* hcp Ti, +0.8% (0001) biaxial strain: MEAM (force field) volume 17.8 Å³ per atom; vs experimental value: unstrained Ti (P63/mmc): volume 17.66 Å³/atom (diffraction)
* ZnO in P63mc, hexagonal: DFT-PBE hole mass (harmonic mean over directions) 0.372 m_e; vs experimental value: ZnO (wurtzite, P63mc): hole mass 0.59 m_e
* TiSiO4 in P2, monoclinic, uniaxial [010] strain of +1.5%: DFT (r2SCAN) volume 15.6 Å³ per atom
* KGeAsCl2 in P-6m2, hexagonal, under 1.5 GPa: DFT-PBE density of states within about 0.2 eV of the Fermi level 1.131 states/eV per atom
* NiIrSi2 in Pmm2, orthorhombic, -1% (001) biaxial strain: PET-OMAD-S (machine-learned potential) volume 12.3 Å³ per atom
* NiCuPt in F-43m, cubic: r²SCAN+rVV10 magnetic moment 0.32 μB per atom
* Mg4GeSiO8 in P3m1, trigonal, uniaxial [0001] strain of +1.6%: rigid-ion Morse (force field) energy relative to the unstrained cell 2.427 meV/atom, uniaxial stress, positive in tension 4.404 GPa
* Hg6S3SeTe2 in P3m1, trigonal: PET-OMAD-S (machine-learned potential) (remark: without LO-TO splitting) highest zone-center phonon 262 cm⁻¹
* Ga2NiPt in P4/mmm, tetragonal: DFT-PBEsol elastic constant C44 54.51 GPa
* ZrTe2, two-dimensional (2D) nanosheet: AM05 density of states within about 0.2 eV of the Fermi level 0.331 states/eV per atom
* ordered Cs0.25K0.75Cl in R-3m, rhombohedral, uniaxial [11-20] strain of -0.8%: PBE+D3(BJ) hole mass (harmonic mean over directions) 1.867 m_e
* Co2PdPbO4 in P2/m, monoclinic, uniaxial [010] strain of +0.75%: DFT-PBEsol volume 11.3 Å³ per atom